Crystal & Symmetry & Case & Method & Remark & Result & experiment \\
\hline
dihafnium sulfide (Hf2S) & No. 164 & (01-11)-oriented surface & DFT (r2SCAN) & - & workfunction 3.6 eV & - \\
SrGeTeO6 & P312 & - & DFT (r2SCAN) & - & atomic volume 14 Å^3/atom & volume 13.34 Å³/atom (diffraction) \\
RbScS2 & No. 166 & P_S & the study of a defect (r²SCAN+rVV10, against HSE06's band edges, with one trapped carrier's self-interaction removed) & - & mid-gap defect formation energy in the most favourable chemical-potential limit 1.28 eV; energy of the luminescence band maximum 1.21 eV; classical energy barrier to non-radiative capture at the defect 0.75 eV & - \\
Li11Rh7Pt4Ga22 & No. 12 & H_i & DFT (r2SCAN) & - & interstitial hydrogen binding energy -0.68 eV; relaxation volume of one H interstitial 6.1 Å^3; M_tot(host cell + one H atom) − M_tot(host cell) 0.00 μ_B & - \\
sodium stannite (Na2SnO2) & No. 12 & - & vdW-DF-cx & - & calculated min. direct gap 2.22 eV & - \\
DyMgSi & No. 62 & - & DFT (r2SCAN) & 4f moments left out; the magnetic order is undecided & highest magnetic moment on any atom 0.11 μ_B; saturation magnetic polarisation J_s 0.06 T; Fermi-level spin polarization magnitude 22 %; energy advantage of parallel spin alignment over the best alternative arrangement 3 meV per magnetic atom & - \\
L12-structured Al3Sc with the Sc-richness parameter set to 0.8 & - & - & PBE surface energies in the Wulff construction & - & area fraction of {100} facets 41.8 %; fractional area of the dominant facet family 53.0 % & - \\
SrIF & Pnma & - & DD-r²SCANH with spin-orbit coupling & - & bandgap difference (lowest direct − fundamental, DD-r2SCANH) 0.00 eV & - \\
Ba2PdAg & No. 38 & - & DFT (r2SCAN) & - & formation enthalpy -0.4 eV atom⁻¹ & - \\
Na2GeS3 & No. 12 & - & DFT (r2SCAN) & - & total magnetic moment per atom 0.0 Bohr magnetons per atom & - \\
UNi2Si2 & No. 139 & - & DFT (r2SCAN) & - & density 9.15 g/cm³; decomposition energy (negative if stable) -95 meV atom⁻¹; cohesive energy E_c 5.52 eV atom⁻¹; DOS(E_F) 0.56 per eV per atom & - \\
4H polytype of SiC containing 10^18.4 Al dopant atoms/cm³ after 2050 °C growth in a 10^−1 bar hydrogen ambient with anion share 1 followed by annealing at 2050 °C & - & - & HSE06 with charged-cell correction & hydrogen from H2 or its compound with the anion, whichever gives it the lower chemical potential & acceptor ionisation energy 0.213 eV & - \\
WS2:Ta ([Ta] = 10^18.35 cm⁻³, growth temperature 700 °C, anion share 0.1) & - & - & HSE06 defect energies with mass action & - & log10 of the hole concentration in cm⁻³ 17.21; log10 of the solubility limit in cm⁻³ 20.43; supersaturation expressed as a chemical potential difference -0.921 eV & - \\
Ca3AsN & No. 204 & ion: Ca, by: vacancy, directions: 1 & r²SCAN (on a learned potential's structures, which DFT didn't relax again where its forces were small, with any size correction from that potential's own relaxations) & - & Ca vacancy migration barrier 0.45 eV & - \\
Cs2PtI4 & P4/mmm & - & r²SCAN+rVV10 & - & atomic volume 49 Å^3/atom & - \\
GaInPAs on Ga3InAs4 at +0% strain, cation first & - & - & our DFT code (PBE) & positive if it keeps its carrier in the second material & conduction band edge discontinuity at the interface 0.199 eV & - \\
SrYAsS & No. 160 & - & G₀W₀@r²SCAN & - & minimum direct band gap E_g (G0W0 on r2SCAN) 2.09 eV; lowest direct bandgap relative to the fundamental bandgap (one-shot GW from r2SCAN) 0.62 eV & - \\
ordered Ga0.5Al0.5Sb & No. 115 & - & an optimally tuned hybrid (PBE-based, with a spin-orbit correction) & - & calculated smallest vertical gap minus fundamental gap at the optimally tuned hybrid level 0.16 eV & - \\
zinc-blende beryllium sulphide & No. 216 & - & hybrid DFT (HSE06) & - & atomic volume 14 Å^3/atom & - \\
GaSb:Zn ([Zn] = 10^19.27 cm⁻³, growth temperature 400 °C, anion share 0.65) & - & - & VASP (PBEsol with hybrid band edges) & - & log10 of the hole concentration in cm⁻³ 19.27; decimal logarithm of the compensation charge density in cm⁻³ 13.66; log10 of the solubility limit in cm⁻³ 20.04; supersaturation expressed as a chemical potential difference -0.276 eV & - \\
LaAlN2 & No. 122 & - & hybrid DFT (HSE06) & - & calculated min. direct gap 3.41 eV & - \\
TmAgS2 & No. 109 & - & DFT (r2SCAN) & 4f moments left out & total magnetic moment per atom 0.0 Bohr magnetons per atom & - \\
InTaS2 & No. 187 & - & DFT (r2SCAN) & - & density 7.14 g/cm³; decomposition energy (negative if stable) -36 meV atom⁻¹; cohesive energy E_c 5.07 eV atom⁻¹; DOS(E_F) 0.34 per eV per atom & - \\
Be2Al3As3I4(0 0 1) surface & No. 113 & - & HSE06, with the vacuum from r²SCAN+rVV10 & - & HSE06 depth of the valence band maximum below the vacuum level 5.42 eV; E_vac − E_C (HSE06) 3.09 eV & - \\